Calculated properties

## Sr3FeN3 (space group P63/m)
DFT (r2SCAN) results
net moment: 0.00 μB per atom

## rutile NiF2 (space group P42/mnm), start: HSE06
spin-polarised G0W0 from HSE06 (with PBE+U's spin-orbit coupling added) results
band gap by G0W0 from HSE06 with spin-orbit coupling: 8.06 eV
splitting of the conduction edge between the spins by G0W0 from HSE06 with spin-orbit coupling: 0.00 eV
margin from the conduction edge up to the lowest empty d level by G0W0 from HSE06 with spin-orbit coupling: 0.58 eV

## LiSr2MnN4 (space group P21)
DFT (r2SCAN) results
theoretical band gap: 1.10 eV

## Li<sub>2</sub>NiAl<sub>2</sub>O<sub>5</sub> (space group Cm)
DFT (r2SCAN) results
net moment: 0.20 μB per atom

## Pb2MgF6 (space group I4/mmm)
DFT (r2SCAN) results
energy of formation: -2.98 eV per atom

## Ba<sub>2</sub>V<sub>5</sub>O<sub>9</sub> (space group P4/mmm)
DFT (PBE) results
energy of formation: -2.45 eV per atom

## CsBaBr3 (space group R-3)
HSEsol results
theoretical band gap: 5.68 eV

## LuMn2 (space group Cmcm)
DFT (r2SCAN) results
density: 8.35 g/cm³
cohesive energy: 3.53 eV/atom

## SrRhH<sub>7</sub> (space group C2)
DFT (LDA) results
energy of formation: -0.47 eV per atom

## Na<sub>2</sub>Sr<sub>2</sub>Ir<sub>2</sub>O<sub>9</sub> (space group P321)
DFT (r2SCAN) results
net moment: 0.00 μB per atom

## Mg<sub>2</sub>TaN<sub>3</sub> (space group C2/c)
hybrid DFT (HSE06) results
theoretical least direct gap: 2.15 eV
density: 7.33 g/cm³
energy above competing phases: 15 meV/atom

## ReMn (space group Fd-3m)
DFT (r2SCAN) results
energy of formation: -0.03 eV per atom

## double perovskite Ca<sub>2</sub>CrWO<sub>6</sub>
DFT (r2SCAN) results
largest atomic moment: 2.19 μB
magnetisation: 0.21 T
size of the spin polarisation at Fermi level: 100 %
lead of parallel spins over the best other order: 44 meV per magnetic atom

## SnP<sub>2</sub>Se<sub>2</sub>S<sub>4</sub> (space group P1)
rev-vdW-DF2 results
density: 3.63 g/cm³
energy above competing phases: 17 meV/atom

## Cs<sub>2</sub>CdCrCl<sub>6</sub> (space group P4/mmm)
r2SCAN+rVV10 results
largest atomic moment: 3.47 μB
magnetisation: 0.17 T
size of the spin polarisation at Fermi level: 100 %
lead of parallel spins over the best other order: 11.3 meV per magnetic atom

## Rb<sub>5</sub>(AsO<sub>4</sub>)(ClO<sub>4</sub>)<sub>2</sub> (space group R3m)
evGW0 from r2SCAN results
least direct gap by evGW0: 6.85 eV

## LiH<sub>4</sub>BO<sub>4</sub> (space group I-4)
r2SCAN+rVV10 results
net moment: 0.00 μB per atom

## V<sub>3</sub>CAs (space group Cmcm)
DFT (r2SCAN) results
density: 6.65 g/cm³
energy above competing phases: 22 meV/atom
cohesive energy: 5.50 eV/atom
states at Fermi level: 0.66 per eV per atom

## orthorhombic Ru4BaKGe4 (space group F222)
DFT (r2SCAN) results
density: 6.78 g/cm³
energy above competing phases: 29 meV/atom
cohesive energy: 4.71 eV/atom
states at Fermi level: 0.31 per eV per atom

## Sb<sub>2</sub>O<sub>3</sub> (space group P2<sub>1</sub>), no spin
r2SCAN+rVV10 results
density: 5.73 g/cm³
cohesive energy: 4.21 eV/atom
measured: Sb2O3 (orthorhombic (valentinite), Pccn): density 5.67 g/cm³ (298 K); Sb2O3 (phase not stated): cohesive energy 4.14 eV per atom (heats of formation)

## Fe3(HPO4)(H2PO4)(OH)6 (space group Cm)
r2SCAN+U+rVV10 results
volume: 9.2 Å³ per atom

## LaPt<sub>2</sub> (space group P6/mmm)
DFT (r2SCAN) results
remark: the magnetic order is undecided
net moment: 0.10 μB per atom

## CsMnF4 (space group R-3)
DFT (PBE) results
volume: 20.7 Å³ per atom
measured: CsMnF4 (P4/nmm): volume 16.66 Å³/atom (diffraction)

## Sr<sub>2</sub>VO<sub>4</sub> (space group I4/mmm)
r2SCAN+U results
volume: 13.2 Å³ per atom